Simulation summary

At the r2SCAN level, CaHf$_4$S$_8$ in R-3m shows a shear modulus of 34.2 GPa, a Young's modulus of 82.8 GPa, a Poisson ratio of 0.21, a density of 5.58 g/cm³, a hydrostatic bulk modulus of 41.6 GPa and a universal anisotropy index of 1.7. At the r2SCAN+rVV10 level, indium(II) sulfide (InS) in P-6m2 shows a shear modulus of 17.4 GPa, a Young's modulus of 44.0 GPa, a Poisson ratio of 0.26, a density of 4.63 g/cm³, a hydrostatic bulk modulus of 27.5 GPa and a universal anisotropy index of 1.3. As measured, InS (orthorhombic, Pnnm) has a density of 5.2 g/cm³ (298 K). At the r2SCAN level, NbFeNiAl in F-43m shows a shear modulus of 96.2 GPa, a Young's modulus of 247 GPa, a Poisson ratio of 0.28, a density of 7.35 g/cm³, a hydrostatic bulk modulus of 190 GPa and a universal anisotropy index of 0.33. According to r2SCAN+rVV10, rock-salt lead monotelluride in Fm-3m has a shear modulus of 27.6 GPa, a Young's modulus of 68.6 GPa, a Poisson ratio of 0.25, a density of 8.13 g/cm³, a hydrostatic bulk modulus of 44.9 GPa and a universal anisotropy index of 2.6. In the lab, it shows a shear modulus of 22 GPa (cubic, polycrystal, 293 K), a Young's modulus of 54.1 GPa (300 K, ultrasonic pulse-echo), a Poisson's ratio of 0.27 (cubic, polycrystal, 293 K, isotropic average from single-crystal data), a density of 8.16 g/cm³ (altaite, 293 K) and a bulk modulus of 39.8 GPa. According to r2SCAN, ScMgPtZn in F-43m has a shear modulus of 44.5 GPa, a Young's modulus of 117 GPa, a Poisson ratio of 0.32, a density of 8.08 g/cm³, a hydrostatic bulk modulus of 106 GPa and a universal anisotropy index of 1.6. At the r2SCAN level, SnNb$_6$S$_8$ in P-3 shows a shear modulus of 63.5 GPa, a Young's modulus of 158 GPa, a Poisson ratio of 0.25, a density of 5.69 g/cm³, a hydrostatic bulk modulus of 102 GPa and a universal anisotropy index of 0.22. At the r2SCAN level, HoFe₂B₂ in I4/mmm, no. 139 shows a shear modulus of 96.3 GPa, a Young's modulus of 237 GPa, a Poisson ratio of 0.23, a density of 8.57 g/cm³, a hydrostatic bulk modulus of 131 GPa and a universal anisotropy index of 2.5. According to r2SCAN, lithium terbium tetraphosphate in C2/c, No. 15 has a shear modulus of 38.5 GPa, a Young's modulus of 95.4 GPa, a Poisson ratio of 0.24, a density of 3.61 g/cm³, a hydrostatic bulk modulus of 59.8 GPa and a universal anisotropy index of 0.57. According to r2SCAN, Cu$_2$IrO$_6$ in Pnnm has a shear modulus of 60.1 GPa, a Young's modulus of 154 GPa, a Poisson ratio of 0.28, a density of 7.35 g/cm³, a hydrostatic bulk modulus of 102 GPa and a universal anisotropy index of 0.91. According to r2SCAN, CaIrPtGe$_2$ in P4/nmm has a shear modulus of 48.6 GPa, a Young's modulus of 130 GPa, a Poisson ratio of 0.34, a density of 10.4 g/cm³, a hydrostatic bulk modulus of 135 GPa and a universal anisotropy index of 0.12. According to r2SCAN, La$_2$Ni$_{16}$Cu in R3m has a shear modulus of 72.8 GPa, a Young's modulus of 189 GPa, a Poisson ratio of 0.30, a density of 8.75 g/cm³, a hydrostatic bulk modulus of 155 GPa and a universal anisotropy index of 0.10. According to r2SCAN+rVV10, Y$_4$SnTe$_4$ in C2/m has a shear modulus of 28.4 GPa, a Young's modulus of 69.4 GPa, a Poisson ratio of 0.22, a density of 5.59 g/cm³, a hydrostatic bulk modulus of 41.5 GPa and a universal anisotropy index of 0.72.